Simulation summary

At the DFT (PBE) level, Cu2ScAlO4 in C2/m shows a bulk modulus of 147 GPa.
According to DFT (PBEsol), LuY2N3 in P-3m1 has a bulk modulus of 178 GPa.
At the PBE+D3(BJ) level, PbHgSe2 in R3m shows a bulk modulus of 24 GPa.
According to MACE-MPA-0 (machine-learned potential), rhombohedral GeSe in R3m has a bulk modulus of 30 GPa. As measured, GeSe (Pnma) has a bulk modulus of 37.9 GPa.
At the DFT (PBE) level, CuAu-ordered GaInP2 in P-4m2 shows a bulk modulus of 67 GPa.
At the DFT (PBEsol) level, SnGe in F-43m shows a bulk modulus of 47 GPa.
At the MACE-MPA-0 (machine-learned potential) level, AuAl2Bi2 in C2/c shows a bulk modulus of 55 GPa.
According to DFT (PBE), LuIn3 in Pm-3m has a bulk modulus of 54 GPa.
At the MACE-MPA-0 (machine-learned potential) level, Y4P2S3 in P-6m2 shows a bulk modulus of 70 GPa.
At the PET-MAD-S 1.6 (machine-learned potential) level, BaSb2 in P6/mmm shows a bulk modulus of 35 GPa.
According to DFT (PBEsol), K2Sb2ZrS6 in P-3 has a bulk modulus of 33 GPa.
According to EAM (force field), PtCu6 in R-3m has a bulk modulus of 138 GPa.
According to PET-OMat-S (machine-learned potential), W3TaGeSi7 in Cm has a bulk modulus of 200 GPa.
According to EAM (force field), B2 nickel monoaluminide has a bulk modulus of 162 GPa. Experiment gives it a bulk modulus of 166 GPa.
According to PBEsol+D3(BJ), MgZnSe2 in P3m1 has a bulk modulus of 55 GPa.
According to rigid-ion Morse (force field), Mg4MnO5 in I4/mmm has a bulk modulus of 158 GPa.
At the DFT (PBE) level, FePtPdNi in Pmmm shows a bulk modulus of 193 GPa.
At the PET-OMAD-S (machine-learned potential) level, MoTaN2 in P4/mmm shows a bulk modulus of 330 GPa.
According to MACE-MPA-0 (machine-learned potential), Ti3TaO8 in P2/m has a bulk modulus of 174 GPa.
According to PET-OMat-S (machine-learned potential), Hf2VN3 in I4/mmm has a bulk modulus of 246 GPa.
At the DFT (PBE) level, InGaPAs in I212121 shows a bulk modulus of 60 GPa.
According to MACE-MPA-0 (machine-learned potential), NaCuI2O6 in Pc has a bulk modulus of 19 GPa.
According to MACE-MPA-0 (machine-learned potential), Ge11Si in P3m1 has a bulk modulus of 75 GPa.
At the CHGNet 0.3.0 (machine-learned potential) level, CdTe (cadmium telluride) shows a bulk modulus of 27 GPa. In the lab, it shows a bulk modulus of 43.7 GPa.
At the PET-OMAD-S (machine-learned potential) level, TiSiC2 in R3m shows a bulk modulus of 180 GPa.
According to r2SCAN meta-GGA, Ga3NAs2 in I-4m2 has a bulk modulus of 93 GPa.
According to DFT-LDA, Cu (copper) has a bulk modulus of 186 GPa. As measured, it has a bulk modulus of 140 GPa (cold-drawn).
At the DFT (PBEsol) level, HfZrN2 in P4/mmm shows a bulk modulus of 280 GPa.
At the optB88-vdW level, Li5AgO2S in P4/mmm shows a bulk modulus of 51 GPa.
At the MACE-MPA-0 (machine-learned potential) level, In4PO4I in C2/m shows a bulk modulus of 66 GPa.
At the SevenNet-0 (machine-learned potential) level, BiIn2GaS6 in R3 shows a bulk modulus of 67 GPa.
According to PET-MAD-S 1.6+D3(BJ) (machine-learned potential), HfZrTi2S8 in P3m1 has a bulk modulus of 41 GPa.